DFT results

monoclinic Zn$_2$SrBa$_3$S$_6$ (space group Cm)
functional: r²SCAN+D4+SOC
average volume per atom: 27 A^3/atom

tetragonal Sn$_3$GaSr (space group I4mm)
functional: HSE06 hybrid DFT
calculated energy band gap: 0.0 eV

trigonal Zn$_2$CdMg$_3$O$_6$ (space group P3m1)
functional: DFT (PBEsol)
lattice constant a: 3.303 Å
lattice parameter c: 15.88 Å
crystallographic density D$_x$: 4.562 g/cm3
mean NN distance: 1.988 Å

monoclinic InSc$_2$BN$_4$ (space group Pm)
functional: SevenNet-l3i5 (machine-learned potential)
remark: without LO-TO splitting
highest-frequency Γ mode without LO–TO splitting: 1048 cm^-1

Ge4SSeTe2 (space group R-3m)
functional: DFT (PBEsol)
average volume per atom: 23 A^3/atom

KBrCl2 (space group R-3m)
functional: r2SCAN meta-GGA
lattice constant a: 5.018 Å
lattice parameter c: 22.13 Å
crystallographic density D$_x$: 1.960 g/cm3
mean NN distance: 2.600 Å
minimum first-shell distance around Cl: 2.411 Å
longest Cl–neighbour distance in the first coordination sphere: 2.411 Å

Rb2AuCl (space group Cmcm), -1.2% uniaxial strain along [010]
functional: TM
average volume per atom: 35 A^3/atom

D03 AlCu$_3$, +2% uniaxial strain along [001], other dimensions held
functional: PET-OMAD-S (machine-learned potential)
lowest zone-center optical phonon frequency (negative if imaginary): 143.5 cm^-1

orthorhombic Pd$_2$Pt (space group Cmcm), -1.5% uniaxial strain along [001]
functional: DFT (PBEsol)
average volume per atom: 15 A^3/atom

orthorhombic Hf$_2$ScKO$_6$ (space group Imm2)
functional: HSE06 hybrid DFT
calculated energy band gap: 5.6 eV

orthorhombic Ti$_4$Si$_3$Pt (space group Cmmm)
functional: HSE06 hybrid DFT
average volume per atom: 14 A^3/atom

rhombohedral Cs4ZnP2 (space group R-3m), +1.6% biaxial strain in the (0001) plane
functional: DFT (PBEsol)
remark: without LO-TO splitting
highest-frequency Γ mode without LO–TO splitting: 409 cm^-1

tetragonal ordered Mo$_{0.5}$W$_{0.5}$O$_3$ (space group P4/n)
functional: MS0
average volume per atom: 14 A^3/atom

Ge6S2Te3Se (space group Cm)
functional: BLYP
calculated E$_g$^dir: 0.545 eV

α-Ti, +2% uniaxial strain along [0001]
functional: r2SCAN meta-GGA
density of states within about 0.2 eV of the Fermi energy: 0.953 states/eV per atom
average v$_F$: 3.009 10⁵ m/s
Drude plasma energy ħω_p averaged over directions: 3.773 eV
in-plane Drude plasma frequency: 3.660 eV
unscreened plasma frequency along c: 3.990 eV
bulk resistivity × MFP, directional mean: 12.46 10⁻¹⁶ Ω m²
observed: unstrained Ti (P63/mmc): plasma energy 2.52 eV (Drude fit by eye to infrared optical constants)

TiIrSb (space group F-43m), on the lattice of TiIrBi
functional: WC
calculated E$_g$^dir: 1.608 eV
observed: unstrained TiIrSb (F-43m): smallest direct gap 2.4 eV (powder, diffuse reflectance)

cubic ordered Mg$_{0.25}$Hg$_{0.75}$Se (space group Pm$\bar{3}$m)
functional: PET-OMat-S (machine-learned potential)
compression modulus: 57 GPa

tetragonal Au$_4$MnHf (space group P4/mmm), at 8 GPa
functional: r2SCAN meta-GGA
lattice constant a: 3.427 Å
lattice parameter c: 8.616 Å
crystallographic density D$_x$: 16.76 g/cm3
mean NN distance: 2.796 Å
minimum first-shell distance around Hf: 2.831 Å
longest Hf–neighbour distance in the first coordination sphere: 2.933 Å

tetragonal Cu$_2$NbTiSi$_4$ (space group P4mm)
functional: r2SCAN meta-GGA
ρ(300 K): 19 μΩ·cm

tetragonal GaIr$_2$Mn (space group P4/mmm)
functional: r2SCAN meta-GGA
lattice constant a: 4.253 Å
lattice parameter c: 3.052 Å
crystallographic density D$_x$: 15.31 g/cm3
mean NN distance: 2.617 Å

rhombohedral Al$_4$InAsSb$_4$ (space group R3m)
functional: HSE06 hybrid DFT
calculated energy band gap: 1.1 eV

In5Al2P4As3 (space group R3m), +2.4% biaxial strain in the (0001) plane
functional: r²SCAN+D4
average volume per atom: 26 A^3/atom

rhombohedral Al$_2$NiCo$_2$ (space group R3m)
functional: DFT (PBEsol)
average volume per atom: 11 A^3/atom

wurtzite ZnO (space group P63mc)
functional: PBEsol on HSE06 bands with spin–orbit coupling
directionally averaged electron mobility at room temperature: 356.3 cm2/V·s
mobility of electrons within the basal plane at room temperature: 384.2 cm2/V·s
electron mobility parallel to c at room temperature: 300.4 cm2/V·s
observed: electron mobility 200 cm²/(V s) (adamantine, 300 K, Hall mobility), electron mobility 150 cm²/(V s) (in the basal plane), electron mobility 167 cm²/(V s) (along c)

triclinic SnCaBa (space group P$\bar{1}$)
functional: r2SCAN meta-GGA
remark: doubtful: two programs disagree under PBEsol
b-axis lattice constant: 8.046 Å

cubic TaTl$_3$S$_4$ (space group I$\bar{4}$3m)
functional: SOGGA11
lowest zone-center optical phonon frequency (negative if imaginary): -70.25 cm^-1

Hf3VP4 (space group P3m1)
functional: DFT (PBEsol)
transverse sound velocity v$_t$ of the polycrystalline aggregate: 3.115 km/s
θ$_D$^el: 405.3 K

monoclinic TiGeP2O (space group Cc)
functional: LAK
ΔH$_f$: -0.8 eV atom⁻¹

tetragonal ordered Mg$_{0.2}$Zn$_{0.8}$Te (space group I$\bar{4}$)
functional: r2SCAN meta-GGA
average volume per atom: 30 A^3/atom

triclinic ordered MgAs$_{0.5}$P$_{3.5}$ (space group P1)
functional: BEEF-vdW
compression modulus: 56 GPa

monoclinic BAl$_2$N$_3$ (space group Cc), +1% biaxial strain in the (100) plane
functional: DFT (PBEsol)
static dielectric constant κ: 10

orthorhombic IrMn$_2$B$_2$ (space group Cmmm)
functional: HSE06 hybrid DFT
calculated energy band gap: 0.0 eV